First-principles data

When ordered K0.5Na0.5NO2 (C2/m) is calculated with r2SCAN, the E_form is -1.0 eV per atom. We ran r²SCAN+D4 on LiBiOS (P4/nmm) and found that its V/N is 18 Å³/atom. We ran the filling of voids (a learned potential's choice of filling) on Li3Cu2P2 (P-4m2) (element: Li) and found that its inserted Li per f.u. is 1. When Ga2AlSb3 (Imm2) is calculated with HSE06, the calculated band gap is 1.2 eV. When AgH2F3 (Immm) is calculated with r²SCAN+D4, the minimum VB1–VB2 splitting over states near the VBM is 0.49 eV, the mh* along the lightest direction is 0.91 m_0, the VB1–VB2 splitting at the VBM is 0.80 eV and the mean in-plane effective mass of holes mh* is 1.57 m_0. When SrSiH (Cmcm) is calculated with r2SCAN, the net magnetization is 0.0 μB/atom. We ran r2SCAN on CaIn2P2 (P63/mmc) and found that its mass density is 4.44 g/cm3, its decomposition energy (negative if stable) is -69 meV atom⁻¹ and its cohesive energy (E_coh) is 3.51 eV per atom. When MnNiP (P-62m) is calculated with r2SCAN, the mass density is 6.79 g/cm3, the decomposition energy (negative if stable) is -55 meV atom⁻¹, the cohesive energy (E_coh) is 4.39 eV per atom and the total DOS at the Fermi energy is 0.26 per eV per atom. We ran r²SCAN+rVV10 on BiSeCl (Pnma) and found that its V/N is 31 Å³/atom. We ran r2SCAN on BaPoF6 (R-3) and found that its E_form is -3.1 eV per atom. When CaYAu2 (Fm-3m) is calculated with PBE, the V/N is 23 Å³/atom. We ran r²SCAN+rVV10 on CaCN2 (R-3m) and found that its calculated Kane energy parameter of the lowest vertical band-to-band transition is 0.00 eV. When ScP (Fm-3m) is measured, the formation enthalpy is -343 kJ/mol, or -1.78 eV/atom (298 K, Knudsen effusion at 1767-2209 K). When rock-salt ScP is calculated with r2SCAN, the E_form is -1.7 eV per atom. When CsGeAs3O6 (R3m) is calculated with r2SCAN, the conduction-band effective mass is 0.50 m_0. We ran r2SCAN on LiIrSn4 (I4/mcm) and found that its E_form is -0.3 eV per atom. When LaBiTa2O8 (P1) is calculated with r²SCAN+rVV10, the V/N is 14 Å³/atom.